GW (G0W0@PBE) run on AlN (aluminum nitride), (10-10) in-plane biaxial strain of +1.6% finished: theoretical band gap = 5.93 eV; vs observed: unstrained AlN (2H, P63mc): band gap 6.2 eV (direct)
GGA-PBEsol run on CdCo2SiO6 (P-3m1) finished: formation energy from the elements = -1.19 eV atom⁻¹
GGA-PBE run on cubic perovskite YAlO3 (Pm-3m) finished: directionally averaged hole effective mass (harmonic mean) = 0.755 m_e
GGA-PBEsol run on Nb5Te4 (#87), fixed Nb5Se4 cell finished: D(E) averaged from about 0.2 eV below to about 0.2 eV above E_F = 0.605 states/eV per atom
LDA run on SrSnS3 (Pnma) (remark: doubtful: it includes the strain energy of another functional's geometry) finished: formation energy from the elements = -1.25 eV atom⁻¹
SevenNet-0 (machine-learned potential) run on VSn3S8, 2D slab, biaxially strained in plane by +0.75% finished: total energy per atom referenced to zero strain = 0.897 meV atom⁻¹, average in-plane stress σ_2D (+ tensile, − compressive) = 0.489 N/m
GLLB-SC run on Ge3SiO8 (#5), ε = +3% along [100], all other strain components zero finished: theoretical band gap = 6.52 eV
GGA-PBEsol run on PdCo4 (I4/mmm) finished: degree of spin polarisation around E_F = -71.27 %, max. atomic spin moment m_s = 1.708 μB, direction-averaged Drude plasma frequency = 6.390 eV, bare in-plane plasma frequency ω_p,ab = 6.767 eV, c-axis unscreened plasma energy = 5.561 eV, ⟨ρλ⟩ (orientational average) = 5.971 10⁻¹⁶ Ω m²
GGA-PBE run on C (Fd-3m), -3% uniaxial strain along [001] finished: total energy per atom referenced to zero strain = 17.14 meV atom⁻¹, stress along the uniaxial loading direction (positive for tension) = -31.33 GPa
GGA-PBEsol run on SnPt2SSe5, 2D slab, ε_yy = +1%, other strain components zero, y in-plane and ⊥ shortest lattice vector (remark: doubtful) finished: ionization potential = 5.59 eV
Stillinger-Weber (force field) run on Cd4HgS5 (#44) (remark: without LO-TO splitting) finished: highest optical phonon frequency at Γ = 378 cm-1
GGA-PBE run on PtCuAl3 (#156) finished: D(E) averaged from about 0.2 eV below to about 0.2 eV above E_F = 0.200 states/eV per atom
GGA-PBEsol run on NaSnS2 (#74) finished: ρ_calc = 3.993 g/cm³, average distance from each atom to its closest neighbor = 2.699 angstrom, unit-cell parameter a = 7.687 angstrom, lattice parameter b = 11.13 angstrom, c-axis lattice parameter = 8.001 angstrom
PW91 run on Mg3SSeTe (P3m1) finished: frequency of the lowest Γ-point optical mode (negative values denote imaginary frequencies) = 68.12 cm-1
GGA-PBEsol run on NdNiPdAl3 (P63/mmc), -1.5% biaxial strain in the (0001) plane, other dimensions held finished: average distance from each atom to its closest neighbor = 2.628 angstrom, d_min(Ni–first shell) = 2.545 angstrom, longest Ni–X distance (X = first-shell neighbor) = 2.545 angstrom
MACE-MPA-0 (machine-learned potential) run on δ′-niobium mononitride (#194) (remark: without LO-TO splitting) finished: highest optical phonon frequency at Γ = 613 cm-1
GGA-PBEsol run on Mg4CdHgAs4 (Pm) finished: mean atomic volume = 21.4 Å3/atom
MACE-MPA-0 (machine-learned potential) run on Cs4Cl3Br (#47) finished: frequency of the lowest Γ-point optical mode (negative values denote imaginary frequencies) = 20.76 cm-1
HSE06@PBE run on MgIr2O4 (#227), (001) in-plane biaxial strain of +3% finished: theoretical band gap = 2.44 eV
GGA-PBE run on beta-lithium metatitanate finished: d_min(O–first shell) = 1.965 angstrom, longest O–X distance (X = first-shell neighbor) = 2.222 angstrom
GGA-PBE run on L12 Pt3Cd finished: ρ_calc = 17.65 g/cm³, average distance from each atom to its closest neighbor = 2.852 angstrom, unit-cell parameter a = 4.034 angstrom, average distance from the Cd site to its 12 nearest neighbors = 2.852 angstrom; vs observed: a = 3.977 Å (α', ordered Cu3Au type)
GW (G0W0@PBE) run on rock salt sodium bromide finished: theoretical band gap = 6.40 eV; vs observed: band gap 7.1 eV
LDA run on GaAlN2 (#156), ordered, space group P3m1, 17% unlike pairs finished: formation energy from the elements = -1.19 eV atom⁻¹
LDA run on HfZr3O8 (#21), (100) in-plane biaxial strain of +3% finished: mean atomic volume = 14.1 Å3/atom